DFT results

CeOSe (F-43m, No. 216)
functional: LDA
remark: doubtful
⟨ε_∞⟩: 13.80
orientationally averaged refractive index in the long-wavelength limit: 3.715

AgTaO₃ (silver tantalate) (R-3c, No. 167)
functional: PBE
⟨ε_∞⟩: 6.653
orientationally averaged refractive index in the long-wavelength limit: 2.579

Cs₂Nb₂I₃Br₃ (Amm2, No. 38)
functional: LDA
remark: doubtful
⟨ε_∞⟩: 5.860

TiSiC2 (P63mc)
functional: PBE
remark: doubtful
⟨ε_∞⟩: 14.74

indium aluminum gallium oxide InAl₂GaO₆ (R3, No. 146), +2% biaxial strain in the (0001) plane
functional: BLYP+D3(BJ)
⟨ε_∞⟩: 4.084
orientationally averaged refractive index in the long-wavelength limit: 2.021
birefringence (n_e − n_o): -0.067

TiSiO₄ (titanium orthosilicate) (Cmmm, No. 65), on the lattice of SnSiO4
functional: PBEsol
remark: doubtful
⟨ε_∞⟩: 6.013
orientationally averaged refractive index in the long-wavelength limit: 2.452

tetragonal germanium dioxide, +2.25% biaxial strain in the (001) plane
functional: PBE
remark: doubtful
⟨ε_∞⟩: 4.655
orientationally averaged refractive index in the long-wavelength limit: 2.158
experiment: unstrained GeO2 (P42/mnm): electronic permittivity 4.4 (along c); unstrained GeO2 (tetragonal, rutile, P42/mnm): refractive index 2.05

strontium lead titanium oxide SrPbTi₂O₆ (I4mm, No. 107), on the lattice of BaSrTi2O6
functional: PBE
⟨ε_∞⟩: 6.466
orientationally averaged refractive index in the long-wavelength limit: 2.543
birefringence (n_e − n_o): -0.129
experiment: Pb0.5Sr0.5TiO3 (alloy): refractive index 2.27 (film, at 532 nm)

AgBiO2 (R-3m), +1.5% biaxial strain in the (0001) plane, other dimensions held
functional: PBE
⟨ε_∞⟩: 6.406
orientationally averaged refractive index in the long-wavelength limit: 2.531
birefringence (n_e − n_o): -0.298
lowest zone-center optical phonon frequency (negative if imaginary): -27.47 cm⁻¹

WMoSe2Te2 (P-6m2), -2.25% biaxial strain in the (0001) plane
functional: PBEsol+D3(BJ)
remark: doubtful
⟨ε_∞⟩: 17.43

diamond-structure silicon, at 1.5 GPa
functional: LDA
⟨ε_∞⟩: 13.22
orientationally averaged refractive index in the long-wavelength limit: 3.636
birefringence (n_e − n_o): 0.000
experiment: Si (Fd-3m) at ambient pressure: refractive index 3.42 (infrared); Si (diamond, Fd-3m) at ambient pressure: electronic permittivity 11.7 (300 K)

InAl₃P₂As₂ (Pm, No. 6), +1.6% biaxial strain in the (001) plane
functional: PBE
remark: doubtful
⟨ε_∞⟩: 9.916
orientationally averaged refractive index in the long-wavelength limit: 3.149